First-principles data

- AlGa3CO4 [Cc]: DFT (PBEsol) average electronic part of the relative permittivity 3.874, directionally averaged long-wavelength refractive index 1.968
- AuBS2 [I-42d]: rev-vdW-DF2 hole effective mass (harmonic mean over directions) 0.646 m₀
- Y3Fe2Hg [P4/mmm]: PET-OMat-S (machine-learned potential) (remark: not the ground state) elastic modulus C44 20.95 GPa, Hill-averaged Poisson ratio 0.290, v_L (polycrystal) 3.344 km/s, polycrystalline transverse sound velocity 1.819 km/s, θ_D from elastic constants 217.6 K
- ordered Sr1.5Ca0.5Li [P4/mmm]: DFT (PBEsol) bulk resistivity at room temperature 20.5 μΩ·cm
- RbLaO2 [P6_3/mmc], with the lattice vectors of KLaO2: r2SCAN+D4 wavenumber of the lowest-lying optical phonon at the Brillouin zone centre (negative if imaginary) 45.98 cm⁻¹, average electronic part of the relative permittivity 3.634, directionally averaged long-wavelength refractive index 1.906, optical birefringence (extraordinary minus ordinary) -0.150
- Rb2CAs2 [C2/m]: optB86b-vdW (remark: doubtful) hole effective mass (harmonic mean over directions) 1.069 m₀
- NaIn2GaI4 [P2/m], +1.5% uniaxial strain along [001], other dimensions held: hybrid DFT (HSE06) calculated band gap 1.91 eV
- AgZn3InS5 [P1]: DSH calculated minimum direct energy gap 2.986 eV
- RbKNaTiOF5 [Imm2]: DFT (r2SCAN) average electronic part of the relative permittivity 2.268, directionally averaged long-wavelength refractive index 1.506
- RaCaSe2 [R-3m]: DFT (PBEsol) ε(0) 13.4
- V2NiPd5 [I4/mmm]: DFT-LDA magnetic moment per atom 0.29 μ_B/atom
- anatase (titanium dioxide), ε_[110] = +0.5%, uniaxial: DFT (r2SCAN) wavenumber of the lowest-lying optical phonon at the Brillouin zone centre (negative if imaginary) 148.7 cm⁻¹, lattice thermal conductivity (κ_xx + κ_yy + κ_zz)/3 at 300 K 11.68 W m-1 K-1, in-plane (⊥ c) lattice thermal conductivity at 300 K 13.92 W m-1 K-1, c-axis κ_lat at 300 K 7.190 W m-1 K-1, isotropic average of the lattice thermal conductivity tensor at 300 K in the absence of isotopic disorder 11.72 W m-1 K-1; vs experiment: TiO2 (I41/amd): thermal conductivity = 13.9 W/(m K) (film, 345 nm, in the basal plane, 295 K, beam-offset time-domain thermoreflectance), thermal conductivity = 4.3 W/(m K) (film, 345 nm, along c, 295 K, time-domain thermoreflectance); TiO2 (anatase, I41/amd): thermal conductivity = 5.7 W/(m K) (300 nm polycrystalline sputtered film, through-thickness, electrical conductivity below 3 S/m, pulsed light heating thermoreflectance)
- LaBiAl2O6 [Imm2]: TASK calculated minimum direct energy gap 4.895 eV
- α-VIr [Cmmm]: BEEF-vdW electronic density of states near the Fermi level (within about 0.2 eV) 0.634 states/eV per atom, mean Fermi velocity ⟨v_F⟩ 2.842 10⁵ m/s
- RbCrS2 [R3m], -2% (10-10) biaxial strain: rVV10+U magnetic moment per atom 0.75 μ_B/atom
- CuAl2-type CuIn2: DFT (r2SCAN) V/N 19.5 Å³ per atom